Compound, Symmetry, Case, experimental value, Theory, Result
AlGa3N4, No. 156, -, -, DFT-PBE, unit-cell edge length a 3.195 Å; c 10.39 Å; theoretical density 5.282 g/cm³; average nearest-neighbor distance 1.942 Å; minimum atomic pair distance r_min 1.906 Å
Ru2Al3, -, "(001) film, about 7 Å thick", -, DFT-PBE, unit-cell edge length a 3.105 Å; average nearest-neighbor distance 2.536 Å; distance between the outermost atomic planes 5.474 Å
CuNbO3, No. 167, "Zr(Nb), 1 in 8", -, DFT-PBEsol, "unit-cell edge length a 5.172 Å; c 14.26 Å; doped-site bond distance d_avg, averaged over the 6 nearest neighbours 2.094 Å; per-atom volume change ΔV/V0 0.971 %"
Al11Mn4, No. 2, -, "a = 5.088, b = 8.844, c = 5.056 Å (single crystal, 295 K, single-crystal XRD, on the paper's own axes)", DFT-PBE, unit-cell edge length a 5.027 Å; lattice parameter b 5.045 Å; c 8.765 Å
BiSb5Te9, P1, -, -, r²SCAN+D3(BJ), unit-cell edge length a 4.296 Å; lattice parameter b 10.64 Å; c 11.38 Å
CuAu-type As2GaIn, -, -, -, DFT (r2SCAN), unit-cell edge length a 4.154 Å; c 5.918 Å
Ge2SiSn, No. 160, -, -, DFT-PBEsol, unit-cell edge length a 4.118 Å; c 40.49 Å
MgO2Zn, No. 47, "Cu(Mg) (site 1 of 2), 1 in 12", -, DFT-PBEsol, "unit-cell edge length a 2.990 Å; lattice parameter b 4.281 Å; c 8.958 Å; doped-site bond distance d_avg, averaged over the 6 nearest neighbours 2.127 Å; per-atom volume change ΔV/V0 0.054 %"
BrCl2Li3, No. 156, -, -, DFT-PBE, unit-cell edge length a 4.023 Å; c 19.34 Å
MgSi4Zr3, No. 44, -, -, DFT-PBE, unit-cell edge length a 3.848 Å; lattice parameter b 7.513 Å; c 9.875 Å; theoretical density 4.773 g/cm³; average nearest-neighbor distance 2.580 Å; average distance from Mg to its 7 nearest neighbors 2.845 Å
C4Hf3Ti, No. 166, -, -, DFT-PBE, unit-cell edge length a 3.243 Å; c 31.65 Å
SSb2SeTe, No. 11, -, -, DFT-PBEsol, unit-cell edge length a 7.002 Å; lattice parameter b 4.052 Å; c 10.16 Å; theoretical density 5.741 g/cm³; average nearest-neighbor distance 2.752 Å; angle between the a and c axes of the conventional cell 104.7 deg
WMo2, P-3m1, "Zr substituting for W, 1 in 9", -, DFT (r2SCAN), "unit-cell edge length a 4.482 Å; c 2.750 Å; doped-site bond distance d_avg, averaged over the 8 nearest neighbours 2.795 Å; per-atom volume change ΔV/V0 1.116 %"
CuMnSb, I-4m2, -, -, DFT-PBEsol, unit-cell edge length a 4.240 Å; c 5.935 Å
sulfur, No. 55, -, "S (phase not stated): density 2 g/cm³ (293 K, roll sulfur)", PBE+D3(BJ), unit-cell edge length a 4.099 Å; lattice parameter b 8.066 Å; c 2.454 Å; theoretical density 2.624 g/cm³; average nearest-neighbor distance 2.057 Å; avg. NN distance (S) 2.057 Å
Ru2TaTi, No. 51, -, -, DFT-PBEsol, unit-cell edge length a 4.386 Å; lattice parameter b 3.056 Å; c 8.825 Å; theoretical density 12.10 g/cm³; average nearest-neighbor distance 2.632 Å; minimum atomic pair distance r_min 2.616 Å